Simulation summary

Ta5Mo in P-3m1
functional: EAM (force field)
remark: without LO-TO splitting
highest-frequency Γ mode without LO–TO splitting: 190 cm^-1

Zr2TiPt3GeSi2 in Imm2, +2.25% [010]/[001] shear strain
functional: DFT-PBEsol
remark: without LO-TO splitting
highest-frequency Γ mode without LO–TO splitting: 339 cm^-1

BaSrGe4As4 in P2/m, lattice parameters set to BaSrGe4P4 values
functional: rVV10
remark: without LO-TO splitting
highest-frequency Γ mode without LO–TO splitting: 224 cm^-1

SrSi2-type BaSi2, (111) biaxial strain, ε = -1%
functional: hybrid DFT (HSE06)
remark: without LO-TO splitting
highest-frequency Γ mode without LO–TO splitting: 382 cm^-1
experimental value: BaSi2 (orthorhombic, Pnma): highest zone-centre phonon 486 cm⁻¹ (film, Raman microscopy)

dolomite-type SrMgC2O6
functional: MACE-MPA-0 (machine-learned potential)
remark: without LO-TO splitting
highest-frequency Γ mode without LO–TO splitting: 1393 cm^-1

rhombohedral Sb2Te3, +1.2% [1-100]/[11-20] shear strain
functional: DFT (LDA)
remark: without LO-TO splitting
highest-frequency Γ mode without LO–TO splitting: 167 cm^-1
experimental value: unstrained Sb2Te3 (rhombohedral, R-3m): highest zone-centre phonon 165 cm⁻¹ (Raman spectroscopy)

ZrNbN2 in P4/mmm, +1.12% [110]/[001] shear strain
functional: hybrid DFT (HSE06)
remark: without LO-TO splitting
highest-frequency Γ mode without LO–TO splitting: 537 cm^-1

Hg2Zn4S3Se3 in P3m1
functional: DFT (r2SCAN)
remark: without LO-TO splitting
highest-frequency Γ mode without LO–TO splitting: 331 cm^-1

LiCuAl2S4 in I-4
functional: PET-MAD-S 1.6 (machine-learned potential)
remark: without LO-TO splitting
highest-frequency Γ mode without LO–TO splitting: 430 cm^-1

SbNO in Cc, +0.5% biaxial strain in the (001) plane
functional: PET-OMat-S (machine-learned potential)
remark: without LO-TO splitting
highest-frequency Γ mode without LO–TO splitting: 814 cm^-1

ScCd2 in P6/mmm, lattice parameters set to ScZn2 values
functional: hybrid DFT (HSE06)
remark: without LO-TO splitting
highest-frequency Γ mode without LO–TO splitting: 270 cm^-1

Zr4AuAlN2 in P-6m2
functional: DFT-PBEsol
remark: without LO-TO splitting
highest-frequency Γ mode without LO–TO splitting: 518 cm^-1